Calculated properties

We ran r2SCAN meta-GGA on ordered ScSb₀.₅P₀.₅ in No. 194 and found that its mean atomic volume is 22.0 Å3/atom.

We ran rev-vdW-DF2 on AlS in R3m and found that its ρ is 2.25 g cm⁻³ and its ΔE vs. competing phases is 21 meV per atom.

When Ni6O7 in P1 is calculated with HSE06 hybrid DFT, the calculated VBM–CBM gap is 1.69 eV.

When La₄Al₃O₁₀ (lanthanum aluminum oxide) in No. 139 is calculated with r2SCAN+rVV10, the variation of reflectance R with polarisation at 555 nm is 1 points.

When Ba3MoO6 in P21/c is calculated with HSE06 hybrid DFT, the magnetic moment is 0.00 μB/atom.

When InP3O9 (Cc) is measured, the volume is 13.12 Å³/atom (diffraction). When indium metaphosphate in No. 9 is calculated with r2SCAN meta-GGA, the mean atomic volume is 13.3 Å3/atom.

We ran r2SCAN meta-GGA on AgScSe₂ (silver scandium selenide) in No. 164 and found that its calculated smallest direct gap is 1.51 eV.

We ran r2SCAN meta-GGA on CdCr₂Te₄ (cadmium chromium telluride) in No. 227 and found that its ρ is 6.07 g cm⁻³, its ΔE vs. competing phases is -2 meV per atom and its atomization energy per atom is 2.94 eV/atom.

We ran r2SCAN meta-GGA on trinickel boride in No. 62 and found that its incompressibility is 251 GPa.

We ran r2SCAN+rVV10 on In5Se8 in P-42m (remark: the magnetic order is undecided) and found that its magnetic moment is 0.08 μB/atom.

When the Pd-In compound Pd₅In₂ in No. 72 is calculated with r2SCAN meta-GGA, the formation energy is -0.48 eV/atom.

We ran r2SCAN meta-GGA on the Ca-Cu compound Ca₅Cu₂ in No. 15 and found that its ρ is 2.49 g cm⁻³, its ΔE vs. competing phases is 33 meV per atom, its atomization energy per atom is 2.64 eV/atom and its D(EF) is 0.82 per eV per atom.

We ran r2SCAN meta-GGA on Zr₂SnN (zirconium tin nitride) in No. 194 and found that its ρ is 7.56 g cm⁻³, its ΔE vs. competing phases is 54 meV per atom, its atomization energy per atom is 6.08 eV/atom and its D(EF) is 0.42 per eV per atom.

We ran r2SCAN meta-GGA on the (101̄3) face of Ni₂TiSi (nickel titanium silicide) in No. 194 (non-spin-polarized) and found that its surface energy per unit area is 2.40 J/m^2.

When Sc₃GaO₆ (scandium gallium oxide) in No. 206 (temperature: 300) is calculated with Boltzmann equation in the hybrid HSE06, the mean phonon thermal conductivity at 300 K from Boltzmann transport with the HSE06 hybrid functional is 5.73 W/(m·K), the lowest principal lattice thermal conductivity κ_lat at T = 300 K with the HSE06 hybrid functional is 5.73 W/(m·K), the max-to-min anisotropy ratio of the phonon thermal conductivity at 300 K from HSE06 BTE calculations is 1.00, the phonon ⟨Γ/ω⟩ at 300 K (HSE06, BTE) is 2.28 % and the relative weight of the Wigner coherence term in κ_lat at 300 K (BTE with the HSE06 hybrid functional) is 19.29 %.

We ran r2SCAN meta-GGA on Sc₃ZrN₃ (scandium zirconium nitride) in No. 217 and found that its magnetic moment is 0.00 μB/atom.

When In₆WO₁₂ (indium tungsten oxide) in No. 148 is calculated with r2SCAN meta-GGA, the magnetic moment is 0.00 μB/atom.

We ran r2SCAN+rVV10 on the (010) surface of Tl2Ag2GeTe4 in P2/c (remark: perhaps lowered by a distortion) and found that its surface energy per unit area is 0.21 J/m^2.

We ran r2SCAN meta-GGA on BaCu₄O₄ (barium copper oxide) in No. 125 and found that its photon-energy span of the hyperbolic band is 0.00 eV, its chroma in the L*a*b* color space is 9, its L* colour parameter is 46, its red–green coordinate a* is 9, its b* (yellowness/blueness) is 0.0 and its minimum plasma energy over polarizations is 0.68 eV.

We ran r2SCAN meta-GGA on the (001) surface of HgTl5Te2 in I4/mcm and found that its work function φ is 3.24 eV.

We ran r2SCAN+rVV10 on LiCd₂InS₄ (lithium cadmium indium sulfide) in No. 8 and found that its magnetic moment is 0.00 μB/atom.

When Zn3MoN4 in Pmn21 is calculated with HSE06 with spin-orbit coupling where it matters, over all directions, the electron effective mass m* is 2.04 mₑ.

We ran r2SCAN+rVV10 on Ca₂BiScO₆ (calcium bismuth scandium oxide) in No. 14 and found that its mean atomic volume is 12.7 Å3/atom.

We ran r2SCAN, of the electrons alone, at long wavelengths on ScGaO₃ (scandium gallium oxide) in No. 12 and found that its birefringence is 0.088 and its refractive index is 1.961.

We ran Meep, on r2SCAN on La4Mg3Sn in R-3m and found that its dense L/S contrast of the mask is 92.9 % and its mask ΔBF between two pitches is 15.2 nm.

We ran r2SCAN meta-GGA on K₃LaTe₂O₉ in No. 194 and found that its G-modulus is 29 GPa and its E-modulus is 78 GPa.

When the Ti-Nb-Ga compound TiNbGa in No. 194 is calculated with r2SCAN meta-GGA, the mean atomic volume is 16.2 Å3/atom.

When the (101) face of Bi₆MoO₁₂ (bismuth molybdenum oxide) in No. 4 is calculated with r2SCAN meta-GGA, the surface energy per unit area is 0.34 J/m^2.

We ran Boltzmann equation in r2SCAN, with Y's mass set to 227 on Y₆IrO₁₂ (yttrium iridium oxide) in No. 148 (temperature: 300, mass of: Y, mass: 227.0) (remark: without scattering by spins) and found that its average lattice thermal conductivity at 300 K (BTE, r2SCAN) with the atomic mass of one element changed is 4.51 W/(m·K), its lattice thermal conductivity along the most conductive direction at 300 K (BTE, r2SCAN, atomic mass of one element changed) is 5.12 W/(m·K), its smallest principal component of the lattice thermal conductivity tensor at 300 K from the Boltzmann transport equation with r²SCAN and a modified mass for one element is 4.21 W/(m·K), its ratio of κph along the most conductive direction to that along the least conductive at 300 K with one element assigned a different mass (Boltzmann transport, r²SCAN meta-GGA) is 1.22, its isotopically pure average lattice thermal conductivity at 300 K (r2SCAN, BTE, one element's mass changed) is 4.51 W/(m·K) and its r2SCAN phonon thermal conductivity in the a direction at 300 K from Boltzmann transport theory with one element's mass artificially altered is 4.21 W/(m·K).

When GeP2Se6 in R3 is calculated with r2SCAN+rVV10, the calculated smallest direct gap is 0.72 eV.

When L12 trinickel silicide is calculated with r2SCAN meta-GGA, the ρ(300 K) for 8 nm × 8 nm wire (r2SCAN, SOC-corrected where applicable) is 61.6 micro-ohm cm, the τ_Drude(300 K) is 34.7 fs, the phonon contribution to the resistivity at 77 K from Ziman's formula with the r2SCAN functional and any spin-orbit coupling (SOC) correction is 5.07 micro-ohm cm, the ħω_p (r²SCAN) is 1.97 eV, the temperature coefficient of the phonon-limited resistivity at 300 K (r2SCAN, with any spin-orbit correction) is 0.375 % per K and the r2SCAN electrical resistivity anisotropy ratio (max/min, including any SOC correction) is 1.00.

We ran r2SCAN meta-GGA on Mg₂Ir₆B (magnesium iridium boride) in No. 225 and found that its G-modulus is 109 GPa and its E-modulus is 286 GPa.